According to DFT (PBE), the (001) surface of simple cubic Ge (d_slab = 10.8 Å) has an E_surf of 0.4 J/m2. In experiments on Ge (Fd-3m), the surface energy is 1.06 J/m² ({111} implied). At the PBE+D3(BJ) level, tin on the aluminum site (site 2 of 3) in Al3GaO6 [R3, No. 146] (with 8.33% tin) shows a calculated max. energy gap near E_F of 3.144 eV and a calculated gap between the highest occupied and lowest unoccupied levels of 0.000 eV. In experiments on Al3GaO6 (alloy, R-3c), the band gap is 7.88 eV (film, XPS energy-loss onset).